Simulation summary

formula	space group	case	method	remark	result	observed
In4P2AsSb	P-4m2	under -0.75% of biaxial strain in the (001) plane	LDA	-	computed E_gap (HOMO-LUMO) 0.000 eV	-
Te-I	-	substitutional selenium impurity, 1 in 27	PBE	doubtful: it includes the strain energy of another functional's geometry	ΔE_sub 0.1 eV	-
BaTiO3	Pm	neutral barium vacancy, 30-atom cell	PBE	doubtful: the moment doesn't fit the electron count, so bands are partly filled on this k-mesh	total spin moment ms of the cell 1.453 μ_B; maximum local spin moment 0.167 μ_B	-
TaS2	-	sheet	r²SCAN	-	DOS near EF (about ±0.4 eV) 0.452 states/eV per atom	-
PtAgCu3	R3m	(11-20) facet, 8.2 Å film	PBE	-	average nearest-neighbor distance ⟨dNN⟩ 2.530 Å; geometric slab thickness excluding atomic radii 7.347 Å; minimum nearest-neighbour distance 2.440 Å	-
SnCO4	I-4	(100) facet, 9.7 Å film	r²SCAN	-	computed Eg^dir 2.694 eV	-
alpha-GeSe	-	freestanding sheet, 3 layers	HSE06	-	VBM depth below vacuum 4.8 eV	GeSe (orthorhombic (GeS-type, Pnma)): ionisation energy = 5.47 eV (photoemission)
ordered AlP0.25Sb0.75	Cm	tellurium on the antimony site (site 3 of 3), 8.33% Te	PBEsol	-	a-axis lattice constant 15.59 Å; lattice constant b 4.278 Å; c lattice constant 7.275 Å; mean distance between the dopant and its 4 nearest neighbours 2.740 Å; relative change in volume per atom 0.174 %	-